Formula	Space group	Case	Theory	Remark	Result	experiment
triclinic Ag₉Si₂O₁₁N	P1	(121̄) slab	r2SCAN	perhaps lowered by a distortion	specific surface energy 0.5 J m⁻²	-
tetragonal In₂GeTe	I4̄2d	-	r2SCAN+rVV10	-	elongation of the equilibrium morphology 1.07; ECS flatness 1; Wulff area ratio A_{hkl}/A_total for the dominant form 37 %; weighted surface energy γ̄ (Wulff shape) 0.601 J m⁻²; 5 nm particle formation energy -0.062 eV/atom; sphericity Ψ of the equilibrium particle shape 0.95	-
Cd2ZnTe3	Cc	-	HSE06	-	calculated minimum direct energy gap 1.76 eV	-
MgIr2O6	P-31m	-	r2SCAN	-	ΔE_f -1.2 eV/atom	-
Zn2NBr	Pnma	-	HSE06	-	calculated E_g 3.5 eV	Zn2NBr (Pna21): band gap 3.28 eV
hexagonal PtHoAs	P6₃/mmc	-	r2SCAN	-	theoretical density 12.14 g/cc; signed distance to the hull of all other phases (positive above) -3 meV atom⁻¹; Fermi-level density of states 0.21 per eV per atom	-
monoclinic MnCeK₂O₄	P2/c	-	r2SCAN+U	-	V/N 15 Å3/atom	-
orthorhombic ZnCu₂SiSe₂S₂	Pmn2₁	-	r2SCAN	-	total magnetic moment per atom 0.0 μB/atom	-